Computed values

| Compound | Symmetry | System | Functional | Result | experiment |
|---|---|---|---|---|---|
| AuAlSi₂ | C2/m | - | r²SCAN | mean atomic volume 19 Å³/atom | - |
| CaPtH₆ | F4̄3m | - | r²SCAN | heat of formation -0.5 eV per atom | - |
| ordered Mg₀.₂₅Zn₀.₇₅S | C2 | - | HSE | calculated energy band gap 3.0 eV | Mg0.25Zn0.75S (alloy, P63mc): band gap = 3.95 eV (film, 300 K, optical transmission) |
| CoNi₄Pt | Cmmm | (131) face | r²SCAN | γ_surf 2.0 J/m² | - |
| BaAl2Ge | Cmcm | - | r²SCAN | density 4.30 g/cm^3; formation energy with respect to competing phases 116 meV per atom; cohesive energy 3.62 eV per atom; DOS at the Fermi level 0.37 per eV per atom | - |
| Ba2InCrN4 | P-1 | - | r²SCAN | density 5.80 g/cm^3; cohesive energy 4.33 eV per atom; DOS at the Fermi level 0.062 per eV per atom | - |
| Hf₂Se₅ | P2₁/m | - | r²SCAN+rVV10 | mean atomic volume 24 Å³/atom | - |
| Ta₂WO₇ | P2₁ | - | r²SCAN+rVV10 | mean atomic volume 11 Å³/atom | - |
| Ti5Ni8Ga3 | Pm-3m | (211) surface, no spin | GGA-PBEsol | γ_surf 2.1 J/m² | - |
| γ-iron disilicide | - | - | r²SCAN | bulk elastic modulus 150 GPa | FeSi2 (Cmce): bulk modulus = 243.5 GPa |
| Lu₃MgN | Pm3̄m | - | r²SCAN | magnetization M 0.0 μB/atom | - |
| KTlBr4 | I41/a | (001) surface | r²SCAN+rVV10 | γ_surf 0.2 J/m² | - |